Compound & Space group & System & Method & Remark & Result & measured \\
\hline
rhombohedral NaRhSe2 & #166 & neutral rhodium-on-selenium antisite defect, 28-atom host supercell, chemical potentials taken from the elemental phases & AM05 & doubtful: it includes the strain energy of another functional's geometry & defect formation energy 3.38 eV & - \\
tetragonal Ge2Ni2PtRh & #99 & - & TPSS & - & electronic density of states near the Fermi level (within about 0.4 eV) 0.489 states/eV per atom & - \\
Bi4Sb2Se4Te5 & Cm & sheet, 2 layers & LDA & doubtful & conduction band minimum below the vacuum level 4.81 eV & - \\
monoclinic Fe4Pd2Pt3 & #12 & - & r2SCAN & - & magnetic moment 1.63 Bohr magnetons per atom & - \\
Au3Cu2 & C2/m & (001) surface, 13.4 Å film & optB88-vdW & - & electron work function 5.20 eV & - \\
orthorhombic Cr2CuTi6V6 & #69 & - & r2SCAN & doubtful & average distance between Cr and its 8 nearest neighbours 2.694 Å & - \\
Ta2S & P4/nmm & sheet, 2 layers & r2SCAN+D3(BJ) & - & electron work function 3.85 eV & - \\
monoclinic Cr3Cu2S8Ta & #10 & substitutional cobalt on the copper site, 1 out of 4 & r2SCAN & not the ground state & electronic density of states near the Fermi level (within about 0.4 eV) 0.165 states/eV per atom; spin polarization ratio near the Fermi energy -24.12 %; total spin moment per cell 19.99 Bohr magnetons; largest local spin magnetic moment μ_spin 2.874 Bohr magnetons & - \\
KCu4S3 & P4/mmm & - & HSE06 & - & electronic density of states near the Fermi level (within about 0.4 eV) 0.356 states/eV per atom & - \\
NdIrP & I41md & - & PBEsol & - & unit-cell parameter a 4.010 Å; c 14.16 Å; theoretical density 10.71 g/cm3; mean nearest-neighbour distance 2.572 Å; smallest interatomic separation 2.337 Å & a = 4.065, c = 14.221 Å (X-ray diffraction) \\
monoclinic SSe7Ta2W2 & #6 & substitutional indium on the tungsten site (next to 2 S and 4 Se), 1 out of 8 & r2SCAN & - & electronic density of states near the Fermi level (within about 0.4 eV) 0.366 states/eV per atom & - \\
rhombohedral Cd2MgS4Zn & #160 & (11-20)-oriented surface, 10.0 Å thick & WC & doubtful: it includes the strain energy of another functional's geometry & γ_surf 0.51 J/m² & - \\